DFT results

When Zn substituting for Al in rhombohedral LaAlO3 in R-3c (1 in 14) is calculated with LDA (remark: doubtful: it includes the strain energy of another functional's geometry), the substitution energy E_sub is 6.68 eV. When a neutral Se vacancy (site 5 of 5) in In8TeS2Se5 in P3m1 (48-atom cell) is calculated with optB88-vdW, the calculated max. energy gap near EF is 0.342 eV and the calculated E_LUMO − E_HOMO is 0.342 eV. We ran evGW0@r2SCAN on In3Ga2P2Sb3 in C2 and found that its calculated max. energy gap near EF is 0.742 eV and its calculated E_LUMO − E_HOMO is 0.742 eV. Experiment gives undoped Ga2O3 (C2/m) a band gap of 4.9 eV (bulk). When a Se atom occupying a Ga lattice site (6-fold site) in β-gallium oxide in C2/m (on 1 of 16 sublattice sites) is calculated with PBEsol+U, the calculated max. energy gap near EF is 2.092 eV and the calculated E_LUMO − E_HOMO is 0.000 eV. Experiment gives CuAlTe2 (I-42d) a band gap of 2.18 eV (single crystal, 80 K, absorption edge from transmission and reflection). We ran r²SCAN on CuAlTe2 in I-42d and found that its calculated max. energy gap near EF is 1.665 eV and its calculated E_LUMO − E_HOMO is 1.665 eV. We ran PBEsol on La6CN2(110) surface in P-1 (9.3 Å thick layer) and found that its average nearest-neighbor distance is 2.420 Å, its film thickness t from the outermost nuclear positions is 6.777 Å and its minimum nearest-neighbour distance is 2.324 Å. When HfFePtAl in F-43m is calculated with rVV10, the density of states within about 0.4 eV of the Fermi energy is 0.522 states/eV per atom, the spin polarization P close to the Fermi level is 38.16 % and the maximum spin magnetic moment on a single atom is 1.142 μ_B. When a neutral N interstitial in Pd6AgBi in P4/mmm (32-atom cell) is calculated with r²SCAN (remark: doubtful: the average over energy may be far from the value at the Fermi level itself, and can even change the other way), the density of states within about 0.4 eV of the Fermi energy is 0.611 states/eV per atom. We ran r²SCAN on the (010) surface of TaSi2C3 in Cmc21 (8.5 Å film) and found that its average nearest-neighbor distance is 1.866 Å, its film thickness t from the outermost nuclear positions is 6.559 Å and its minimum nearest-neighbour distance is 1.767 Å. When the (11-20) surface of CdBiSb in P3m1 (12.8 Å film) is calculated with LDA (remark: doubtful: it includes the strain energy of another functional's geometry), the surface formation energy is 0.56 J/m2. When Cd3Zn5S4Se4 in P3m1 is calculated with N12, the calculated max. energy gap near EF is 0.890 eV and the calculated E_LUMO − E_HOMO is 0.890 eV. When HfNb2MoC4 in C2/m is calculated with LDA, the density of states within about 0.2 eV of the Fermi energy is 0.431 states/eV per atom.